Simulation summary

According to PBEsol+DMFT, NiPt (space group R3̄m, rhombohedral) has a calculated band gap of 0.0 eV. Experimentally, Pt0.5Ni0.5 (alloy, disordered fcc, Fm-3m) has a band gap of 0 eV (a metal, no gap).
According to RS-DDH, matlockite-type PbFI has a calculated smallest direct gap of 3.633 eV.
According to HISS, RhV (space group P2/m, monoclinic) has a bulk modulus of 271 GPa.
At the DFT (LDA) level, CuPtMg₄ (space group I422, tetragonal) (remark: doubtful) shows a density of states within about 0.2 eV of the Fermi level of 0.439 states/eV per atom.
According to DFT-PBEsol, ordered Ba₀.₇₅Sr₀.₂₅GaSi (space group P6̄m2, hexagonal) (ε_[0001] = -1.5%, uniaxial) has a lattice constant c of 4.872 Å, a density of 4.938 g/cm³, a mean distance to the nearest neighbour of 2.764 Å and a mean transverse strain of 0.262 %.
According to DFT (LDA), Ga₂AlBaSi (space group I4mm, tetragonal) has a volume of 21 Å³ per atom.
At the DFT-PBEsol level, ordered Cd₀.₆Zn₀.₄Te (space group I4̄m2, tetragonal) (remark: doubtful) shows a mean electronic relative permittivity of 9.329, a mean lattice thermal conductivity at 300 K of 4.701 W/(m K), a lattice thermal conductivity across the c axis at 300 K of 5.279 W/(m K), a mean lattice thermal conductivity at 300 K with a single isotope of each element of 4.785 W/(m K) and a long-wavelength refractive index (mean over directions) of 3.054.
According to DFT (r2SCAN), Mg₄PbTe₂SSe₂ (space group Cm, monoclinic) has a formation energy of -1.1 eV per atom.
At the MACE-MPA-0 (machine-learned potential) level, PtRuCaSi₂ (space group I4̄m2, tetragonal) (remark: without LO-TO splitting) shows a highest zone-center phonon frequency of 366 cm⁻¹.
According to DFT-PBEsol, BaBiO₃ (barium bismuthate) (space group R3, rhombohedral) has a formation energy of -1.8 eV per atom.
At the DFT (LDA) level, Cu2In (space group Fd-3m) shows a density of states within about 0.2 eV of the Fermi level of 0.221 states/eV per atom.
At the DFT-PBEsol level, Ge₉Sn₅ (space group R3m, rhombohedral) shows a density of states within about 0.4 eV of the Fermi level of 0.086 states/eV per atom, a shear modulus (Hill average) of 32.20 GPa, a Young's modulus (Hill average) of 80.93 GPa, an elastic constant C11 of 101.7 GPa, an elastic constant C12 of 34.74 GPa and an elastic constant C13 of 29.16 GPa.
According to DFT (LDA), InScS₃ (space group R3c, rhombohedral) has a formation energy of -1.3 eV per atom.
According to DFT-PBEsol, ordered Cd₀.₂₅Zn₀.₇₅Se₀.₅Te₀.₅ (space group Pm, monoclinic) has a volume of 27 Å³ per atom.
According to hybrid DFT (HSE06), Bi₄Se₃O₄ (space group Amm2, orthorhombic) (-3.6% biaxial strain in (010), no Poisson relaxation) has a calculated band gap of 1.3 eV.
At the DFT-PBEsol level, Zn₂Ni₃La (space group P6/mmm, hexagonal) shows a resistivity times mean free path, ρλ (along c) of 8.405 10⁻¹⁶ Ω m².
According to BLYP, Hf2CSe (space group P63/mmc) has a formation energy of -1.2 eV per atom.
At the PET-OMat-S (machine-learned potential) level, Ga₂SrS₂Se₂ (space group Cccm, orthorhombic) shows a formation energy of -1.1 eV per atom.
According to PET-OMat-S+D3(BJ) (machine-learned potential), ordered Al₀.₂₅Sc₀.₂₅In₀.₅N (space group C2/m, monoclinic) has a shear modulus (Hill average) of 113.2 GPa, a Young's modulus (Hill average) of 284.8 GPa, a Poisson's ratio (Hill average) of 0.258, a longitudinal speed of sound in a polycrystal of 7.248 km/s, a transverse speed of sound in a polycrystal of 4.139 km/s and an elastic Debye temperature of 611.4 K.
According to rev-vdW-DF2, 3R graphite (carbon) has a volume of 9 Å³ per atom. Measurements on C (R-3m) find a volume of 8.74 Å³/atom (diffraction).
At the hybrid DFT (HSE06) level, ThLiNSe (space group R3̄m, rhombohedral) (remark: without LO-TO splitting) shows a highest zone-center phonon frequency of 578 cm⁻¹.
At the DFT (r2SCAN) level, Zn2In3 (space group P-3m1) shows a density of 6.885 g/cm³, a mean distance to the nearest neighbour of 2.801 Å, a lattice constant a of 4.469 Å, a lattice constant c of 6.628 Å and a mean distance from the Zn site to its 11 nearest neighbours of 3.156 Å.
At the DFT-PBEsol level, orthorhombic tridymite (silica) (space group C222₁, orthorhombic) (at a pressure of 1.5 GPa) shows a volume of 14 Å³ per atom. Measurements on SiO2 (C2221) at ambient pressure find a volume of 15.08 Å³/atom (diffraction).
At the DFT (r2SCAN) level, GaTiSc₂C (space group P4/mmm, tetragonal) shows a volume of 17 Å³ per atom.